First-principles data

orthorhombic ordered CsZnAs0.25P0.75 in Imm2; HSE06; theoretical band gap: 1.11 eV
YAuNi in Imma, on the lattice of YPtNi; LDA; density of states within about 0.2 eV of the Fermi level: 0.619 states/eV per atom
orthorhombic AgInS2 (silver indium sulfide) in Pmn21; LDA; theoretical band gap: 0.00 eV; vs measured: AgInS2 (tetragonal chalcopyrite-type): band gap = 1.87 eV
ZnSe in Fm-3m; LDA; volume: 17.8 Å³/atom; vs measured: ZnSe (F-43m): volume = 22.55 Å³/atom (diffraction)
trigonal TiTaGaC (titanium tantalum gallium carbide) in P-3m1, -3% isotropic strain within the (0001) plane; HSE06; volume: 13.2 Å³/atom
Zn8SeTe7 in P-4m2; PET-OMat-S (machine-learned potential); bulk modulus: 44 GPa
tetragonal F4 O2 Rb2 Te1 in I4/m, uniaxial strain ∥ [001]: -1.6%; PBEsol (remark: without LO-TO splitting); highest zone-center phonon frequency: 807 cm-1
orthorhombic ordered Hf0.5Zr0.5Pd2 in Cmmm; TM; volume: 16.7 Å³/atom
MgZnSi2SbP3 in P1; PBEsol (remark: doubtful); mean electronic relative permittivity: 11.62; long-wavelength refractive index (mean over directions): 3.409
tetragonal ordered YZrZn0.5Cd1.5 in I4mm; PET-MAD-S 1.6 (machine-learned potential); shear modulus (Hill average): 19.11 GPa; Young's modulus (Hill average): 52.69 GPa; highest zone-centre vibration of the computed cell: 173.8 cm⁻¹; energy of mixing from YZrZn2 and YZrCd2 in the P4/mmm structure: 18.27 meV/atom; Poisson's ratio (Hill average): 0.379; longitudinal speed of sound in a polycrystal: 3.764 km/s
HfCuAl in P4/nmm; SevenNet-l3i5 (machine-learned potential); volume: 16.6 Å³/atom
KTlSe3 in Cmc21; TPSS (remark: doubtful: it includes the strain energy of another functional's geometry); formation energy: -0.56 eV/atom